DFT results

Hf₂C (R3̄m) / DFT (LDA) / density of states within about 0.2 eV of the Fermi energy 0.522 states/eV per atom / Fermi velocity averaged over the Fermi surface 3.941 10⁵ m/s
ordered SnS₁.₂₅Se₀.₇₅ (P3m1) / PBEsol+D3(BJ) (remark: doubtful: it includes the strain energy of another functional's geometry) / ΔHf -0.5 eV atom⁻¹
IrCo2Ni (P3m1) / DFT-PBE / total magnetic moment per atom 1.1 μB/atom
Pb3In2O6 (I4/mmm) / hybrid DFT (HSE06) / computed bandgap energy 2.2 eV
cubic calcium titanate, at 3 GPa / PET-OMAD-S (machine-learned potential) / average volume per atom 11 Å3/atom; vs experiment: CaTiO3 (Pnma) at ambient pressure: volume 11.18 Å³/atom (diffraction)
aluminum arsenide, (110) in-plane biaxial strain of -3% / DFT-PBEsol / ε(0) 11; vs experiment: unstrained AlAs (zincblende, F-43m): static permittivity 10.06
Pt₆TiSi₂ (P6̄), (0001) in-plane biaxial strain of -1% / DFT (r2SCAN) / density of states within about 0.2 eV of the Fermi energy 0.203 states/eV per atom / elastic strain energy 1.881 meV atom⁻¹ / half-trace of the in-plane stress tensor (compression negative) -2.131 GPa
CoRu3Si8 (Pmmm), on the lattice of CoNi3Si8 / RPBE / computed bandgap energy 0.0 eV
CdMnTe₂ (P3m1) / DFT-PBEsol (remark: not the ground state; without LO-TO splitting) / highest phonon wavenumber at q = 0 (without LO–TO splitting) 185 1/cm
L12 AlPt₃ / DFT (LDA) / lowest optical phonon frequency at Γ (imaginary shown as negative) 104.4 1/cm
CdSn₂GeO₄ (Cm), at 1.5 GPa / optB88-vdW / average volume per atom 16 Å3/atom
CdSnF₆ (R3̄), (0001) in-plane biaxial strain of +1.5% / PET-MAD-S 1.6 (machine-learned potential) (remark: doubtful: it relaxed to a cell whose proportions differ from the given one's by over 8%) / elastic strain energy 0.403 meV atom⁻¹ / half-trace of the in-plane stress tensor (compression negative) 0.266 GPa